1. Heusler Rh2CuSn [Fm-3m]: r2SCAN+rVV10 volume 14.4 Å³/atom; vs measured: volume 14.51 Å³/atom (diffraction)
2. Y$_{2}$CoGa$_{3}$ [Cm, no. 8]: r2SCAN+rVV10 volume 18.8 Å³/atom